First-principles data

compound; symmetry; case; method; remark; result; lab value
tetragonal Pb2Cd2SeS3; I4/mmm; -; PBE; doubtful: it includes the strain energy of another functional's geometry; ΔE_mix vs. P4/mmm PbCdS2 and P4/mmm PbCdSe2 -3.007 meV per atom; -
Ga2Al3P4As; Cm; (010) surface, 7.8 Å film; HSE06@PBE; -; calculated lowest direct band-gap energy E_dir 2.245 eV; -
orthorhombic NbW2Mo3; Amm2; (010) slab, 9.0 Å film; PBE; -; "nearest-neighbor distance averaged over all atoms 2.695 Å; film thickness measured between the outermost atomic centers 6.860 Å; shortest interatomic contact 2.643 Å"; -
tetragonal Na4SSe; P4/mmm; (101) slab, 3.8 Å film; PBE+D3(BJ); -; EA 1.8 eV; -
HgSbSe3; -; sheet; GLLB-SC; -; directional harmonic mean hole mass ⟨1/mh*⟩⁻¹ 0.412 m₀; -
TlAuP2; R3m; (11-20) surface, 4.0 Å film; PBEsol; -; work function φ 5.0 eV; -
ferroelectric orthorhombic zirconia; -; (100) slab, 10.5 Å film; HSE06@PBE; -; E_vac − E_VBM 8.5 eV; -
Sr2CuO4; I4/mmm; (001) surface, 12.1 Å film; PBE+D3(BJ); -; work function φ 3.8 eV; -
monoclinic Sn5S2Se3; C2/m; -; PBE; -; "unit-cell edge length a 7.301 Å; lattice parameter b 4.231 Å; lattice parameter c 17.41 Å"; -
tetragonal InAl2P3; I-4m2; neutral Al self-interstitial (Al_i), 30-atom cell, from the pure elements; PBEsol; doubtful: it includes the strain energy of another functional's geometry; E_f 3.6 eV; -
trigonal NiAl2; P-3m1; -; r2SCAN; -; "unit-cell edge length a 2.770 Å; lattice parameter c 6.056 Å"; -
rhombohedral In4AlAs5; R3m; -; PBEsol; without LO-TO splitting; highest optical phonon frequency at Γ 350 cm⁻¹; -
cubic CsRbPdCl6; F-43m; -; LDA+SOC; -; electron effective mass 0.74 m₀; -
orthorhombic Re3MoO12; Cmmm; substitutional H on the O site (HO) (site 5 of 7), 4.17% H; LDA; doubtful; N(E) within ~0.4 eV of EF 0.224 states/eV per atom; -
cubic gallium phosphide; -; (110) slab, 15.4 Å film; HSE06; -; calculated energy band gap 1.7 eV; bulk GaP (zinc-blende, F-43m): band gap 2.3 eV (indirect)
anti-CdCl2-type Cs2O; R-3m; (11-20) surface, 10.3 Å film; r2SCAN; -; EA 1.1 eV; Cs2O (R-3m): electron affinity 0.6 eV (approximate)
trigonal Zn3SeTe2; P3m1; (11-20) slab, 8.5 Å film; HSE06@PBE; -; E_vac − E_VBM 5.9 eV; -
alpha-tin selenide; -; two-dimensional structure, 4 layers; HSE06@PBE; -; E_vac − E_VBM 4.6 eV; SnSe (orthorhombic (GeS-type, Pnma)): ionisation energy 4.92 eV ((100) face, XPS secondary cut-off)
rhombohedral RbLaCl4; R-3m; (11-20) slab, 5.1 Å film; PBE; -; EA 2.6 eV; -
tetragonal strontium lanthanum gallate; I4mm; (100) slab, 5.8 Å film; MACE-MPA-0 (machine-learned potential); -; surface formation energy 1.1 J/m2; -
monoclinic NaLaZn2Cd2P4; Pm; -; LDA; doubtful: it includes the strain energy of another functional's geometry; ΔE_mix vs. P2/m NaLaCd4P4 and P2/m NaLaZn4P4 46.20 meV per atom; -
PdAuSn2; P-3m1; -; PBE; -; volume 22 Å3/atom; -
rhombohedral gallium(II) sulfide; R-3m; two-dimensional structure, 1 layer; LDA; -; E_vac − E_VBM 6.4 eV; GaS (P63/mmc): ionisation energy 6.5 eV (ultraviolet photoemission in ultrahigh vacuum)
triclinic Bi4Sb4SeSTe10; P1; -; SevenNet-l3i5+D3(BJ) (machine-learned potential); -; bulk modulus B0 37 GPa; -
orthorhombic HfTa2C3; Immm; -; MACE-MPA-0 (machine-learned potential); -; volume 12 Å3/atom; -
tetragonal SrPbHfTiO6; I-4; -; SCAN; -; calculated energy band gap 3.0 eV; -
rhombohedral Ge4TeSe3; R3m; -; r2SCAN; -; bulk modulus B0 33 GPa; Ge4TeSe3 (alloy, P63mc): bulk modulus 20 GPa (synchrotron powder XRD in a diamond anvil cell)
gamma-gallium selenide; -; two-dimensional structure, 1 layer; rev-vdW-DF2; -; calculated lowest direct band-gap energy E_dir 2.020 eV; GaSe (R3m): band gap 2.3 eV (film, doped, 3 layers, 77 K, Scanning tunnelling spectroscopy)
cadmium selenide; -; film, in (110) orientation,, about 9 Å thick, with S for the outermost Se; HSE06@PBE; -; EA 4.4 eV; -
TiPt3; -; film, in (111) orientation,, about 9 Å thick, with Pd for the outermost Pt; PBEsol; -; calculated energy band gap 0.0 eV; -
monoclinic PdPtGe; Pm; substitutional Zn on the Pd site (ZnPd) (site 1 of 3), 16.7% Zn; PBEsol; -; "unit-cell edge length a 6.815 Å; lattice parameter b 3.344 Å; lattice parameter c 6.854 Å; average distance from the impurity site to the 11 nearest atoms 2.753 Å; change in average atomic volume -0.089 %"; -
Li2AgCd; F-43m; (110) surface, 6.9 Å film; PBEsol; -; work function φ 3.7 eV; -